When a (100) thin film of BaAuNiSn2 (about 9 Å thick (on the ordered crystal's own axes), with Ge for the outermost Sn) is calculated with PBEsol, the calculated electronic band gap is 0.00 eV.

When rhombohedral Hf2ZrNbN3 (R3m) is calculated with r2SCAN+rVV10+SOC, the calculated electronic band gap is 0.00 eV.

When a (110)-oriented orthorhombic Zr3TaSi2 surface (Fmm2) (6.8 Å film) is calculated with HSE06, the calculated electronic band gap is 0.00 eV.

We ran WC on a (100)-oriented orthorhombic TlIn4I5 surface (Immm) (9.6 Å film) and found that its calculated electronic band gap is 2.10 eV.

When tetragonal Ta3WMo2 (P4/mmm) is calculated with HSE06, the calculated electronic band gap is 0.00 eV.

When a (100)-oriented tetragonal MgCu2GeSe4 surface (I-42m) (8.6 Å film) is calculated with HISS, the calculated electronic band gap is 1.94 eV.

When a (100)-oriented monoclinic Ta4WC5 surface (C2/m) (18.0 Å film) is calculated with HSE06, the calculated electronic band gap is 0.00 eV.

When a (001)-oriented cubic V4CuTe8 surface (F-43m) (10.7 Å film) is calculated with HSE06, the calculated electronic band gap is 0.00 eV.

When the (11-20) surface of CuCrS2 (R3m) (6.9 Å film) is calculated with r2SCAN (remark: doubtful: so small a gap may close between the k-points), the calculated electronic band gap is 0.08 eV. As measured, CuCrS2 (R3m) has a band gap of 0.83 eV (nanostructure, UV-vis-NIR absorption).

When rhombohedral Ba4Zn2In (R-3m) is calculated with PBEsol, the calculated electronic band gap is 0.00 eV.

We ran HSE12 on monoclinic NbPt4Pd2 (C2/m) and found that its calculated electronic band gap is 0.00 eV.

We ran r2SCAN on a (010)-oriented monoclinic OsBiSe surface (P21/c) (9.6 Å film) and found that its calculated electronic band gap is 0.00 eV.